Measurements on unstrained GdGa (Cmcm) find an ordered moment of 6.7 μB (for Gd, 3.6 K, neutron powder diffraction). DFT-PBEsol gives GdGa (Cmcm) (-0.5% biaxial strain in the (001) plane) a density of electronic states g(E) within roughly 0.2 eV on either side of the Fermi level of 0.839 states/eV per atom, a Fermi-surface average of v_F of 2.916 10⁵ m/s, a spin polarisation in the vicinity of the Fermi level of -2.71 %, a largest local spin magnetic moment μ_spin of 6.927 Bohr magnetons, a strain energy of 0.522 meV per atom and an average in-plane stress (tensile positive) of -0.608 GPa.
PBE+D3(BJ) predicts that Al1 N2 P1 (P6̄m2, #187) (using the AlBN₂ cell parameters) has a density of electronic states g(E) within roughly 0.2 eV on either side of the Fermi level of 0.312 states/eV per atom and a Fermi-surface average of v_F of 7.063 10⁵ m/s.
PBE+D3(BJ) predicts that copper gallium disulfide (P6̄m2, #187) has a density of electronic states g(E) within roughly 0.2 eV on either side of the Fermi level of 0.348 states/eV per atom, a spin polarisation in the vicinity of the Fermi level of 18.27 % and a largest local spin magnetic moment μ_spin of 0.229 Bohr magnetons.
DFT-PBE gives Co1 Pt1 Sn4 (P4/mmm, #123) a density of electronic states g(E) within roughly 0.2 eV on either side of the Fermi level of 0.340 states/eV per atom.
WC predicts that Co1 Cu2 (I4/mmm, #139) (biaxially strained by -1% in the (110) plane) has a density of electronic states g(E) within roughly 0.2 eV on either side of the Fermi level of 0.821 states/eV per atom, a Fermi-surface average of v_F of 3.538 10⁵ m/s, a spin polarisation in the vicinity of the Fermi level of -60.94 % and a largest local spin magnetic moment μ_spin of 1.594 Bohr magnetons.
DFT (r2SCAN) predicts that InGaSe3 (I4/mcm) has a density of electronic states g(E) within roughly 0.2 eV on either side of the Fermi level of 0.332 states/eV per atom.
SCAN gives Ca2 F3 N3 Ru2 (Fmm2, #42) a density of electronic states g(E) within roughly 0.2 eV on either side of the Fermi level of 0.170 states/eV per atom.
DFT-PBE gives C4 Ge1 Si5 (R3m, #160) (external pressure of 5 GPa) (remark: doubtful: the cell's symmetry or starting geometry may have kept it from a lower structure) a density of electronic states g(E) within roughly 0.2 eV on either side of the Fermi level of 0.229 states/eV per atom.
DFT-PBE gives Fe3 Mn1 (P4/mmm, #123) ((110)-plane biaxial strain: +2%, cell clamped out of plane) a density of electronic states g(E) within roughly 0.2 eV on either side of the Fermi level of 1.132 states/eV per atom, a Fermi-surface average of v_F of 2.551 10⁵ m/s, a spin polarisation in the vicinity of the Fermi level of 51.88 %, a largest local spin magnetic moment μ_spin of 2.219 Bohr magnetons, a strain energy of 11.99 meV per atom and an average in-plane stress (tensile positive) of 8.233 GPa.
DFT (LDA) gives C1 Si7 (P4̄3m, #215) a density of electronic states g(E) within roughly 0.2 eV on either side of the Fermi level of 0.063 states/eV per atom.
DFT (r2SCAN) gives L12 ScGa₃ (Pm3̄m, #221) a density of electronic states g(E) within roughly 0.2 eV on either side of the Fermi level of 0.422 states/eV per atom and a Fermi-surface average of v_F of 6.313 10⁵ m/s.
DFT-PBEsol gives MnFeSn4 (I422) a density of electronic states g(E) within roughly 0.2 eV on either side of the Fermi level of 0.644 states/eV per atom, a spin polarisation in the vicinity of the Fermi level of -19.62 % and a largest local spin magnetic moment μ_spin of 2.460 Bohr magnetons.
rev-vdW-DF2 gives 1T-tantalum diselenide a density of electronic states g(E) within roughly 0.2 eV on either side of the Fermi level of 0.514 states/eV per atom and a Fermi-surface average of v_F of 5.324 10⁵ m/s.
rev-vdW-DF2 predicts that niobium diarsenide (I4/mmm, #139) has a density of electronic states g(E) within roughly 0.2 eV on either side of the Fermi level of 0.502 states/eV per atom and a Fermi-surface average of v_F of 7.887 10⁵ m/s.
SCAN gives Pt2Ge (P63/mmc) (at 4.5 GPa) a density of electronic states g(E) within roughly 0.2 eV on either side of the Fermi level of 0.453 states/eV per atom.
vdW-DF-cx predicts that Hf3ZrC2N2 (Pm) has a density of electronic states g(E) within roughly 0.2 eV on either side of the Fermi level of 0.246 states/eV per atom.